Calculated properties

Compound & Space group & System & Method & Remark & Result & observed \\
\hline
Mn$_5$As$_4$ & Cmc2$_1$ & - & DFT-r2SCAN & - & E$_f$ -0.42 eV per atom & - \\
Ge$_2$Te$_3$ & R$\bar{3}$ & - & r2SCAN+rVV10 & - & barrier height for layer gliding 5.81 meV/Å²; interlayer sliding barrier (at the harder gap if there are two) 5.81 meV/Å² & - \\
ZnSiAsP (110) surface & I2$_1$2$_1$2$_1$ & - & HSE06, as a correction to r2SCAN+rVV10 & - & ionization energy I from DFT-HSE06 5.64 eV; EA (HSE06) 3.85 eV & - \\
Bi3InO6 & R-3 & - & r2SCAN+rVV10 & - & bulk elastic modulus 78 GPa & - \\
orthorhombic Y$_3$Ge$_5$ & - & - & DFT-r2SCAN & - & orientationally averaged coefficient of linear thermal expansion α$_L$ at room temperature from fully quasiharmonic r²SCAN calculations 15.5 ppm/K; proportion of the positive part of the thermal expansion coefficient α at room temperature cancelled by phonons with Grüneisen parameter γ < 0, from the r2SCAN functional 0.00 % & - \\
CaMgPb & Pnma & - & DFT-r2SCAN & - & rigidity modulus 31 GPa; Young's modulus of elasticity 75 GPa & - \\
ZrCoNi & Imma & (100) surface & DFT-r2SCAN & - & γ$_{surf}$ 2.35 J/m^2 & - \\
LiGe$_3$SbTe$_5$ & R3m & - & DFT-HSE06 & - & calculated band gap 1.07 eV & - \\
KSrBiWO6 & P42/nnm & - & DFT-r2SCAN & - & mean atomic volume 14.7 Å³ per atom & - \\
BiScSe & P4/nmm & - & r2SCAN+rVV10 & - & E$_f$ -1.19 eV per atom & - \\
Rh$_7$B$_3$ & P6$_3$mc & interstitial sulfur & DFT-r2SCAN & with one B atom pushed out of its site & relaxation volume Ω$_{rel}$ of an interstitial sulfur atom 15.7 Å3 & - \\
ZrNb$_5$C$_4$ (100) surface & C2/m & - & DFT-r2SCAN & - & electron work function 4.18 eV & - \\
zincochromite (zinc chromite) & - & - & r2SCAN+U & - & E$_f$ -2.26 eV per atom & formation enthalpy = -1548.1 kJ/mol (298 K) \\
Y$_{12}$Cu$_5$Bi (100) surface & Immm & - & DFT-r2SCAN & - & γ$_{surf}$ 1.04 J/m^2 & - \\
BaLu$_2$O$_4$ & Pnma & vacant oxygen site & the study of a defect (r2SCAN, against HSE06's band edges) & - & defect formation energy at mid-gap under the most favorable growth conditions -0.99 eV & - \\
RhCu$_2$ (01$\bar{1}$1) surface & P$\bar{3}$m1 & - & DFT-r2SCAN & - & electron work function 4.92 eV & - \\
NbS3-HP & P21/m & - & rev-vdW-DF2 & - & E$_f$ -0.92 eV per atom & - \\
orthorhombic strontium cerium oxide & - & - & DFT-r2SCAN & - & mean atomic volume 15.9 Å³ per atom & - \\
GeSi$_2$Se$_6$ & C2/c & - & r2SCAN+rVV10 & - & mean atomic volume 26.0 Å³ per atom & - \\
LuAg2 & I4/mmm & - & DFT-PBEsol & - & rigidity modulus 40 GPa; Young's modulus of elasticity 106 GPa & - \\
CsTbCdTe$_3$ & Cmcm & - & r2SCAN+rVV10 & - & bulk elastic modulus 22 GPa & - \\
zinc indium selenide (103) surface & I$\bar{4}$ & - & r2SCAN+rVV10 & - & γ$_{surf}$ 0.66 J/m^2 & - \\
orthorhombic MnP & Pnma & - & DFT-r2SCAN & - & E$_f$ -0.56 eV per atom & formation enthalpy = -96.3 kJ/mol (powder) \\
CaPtZn & Cmcm & - & the RPA on two polymorphs (on r2SCAN's orbitals) & - & ΔE$_{RPA}$ (this structure minus the other) 54 meV atom⁻¹ & - \\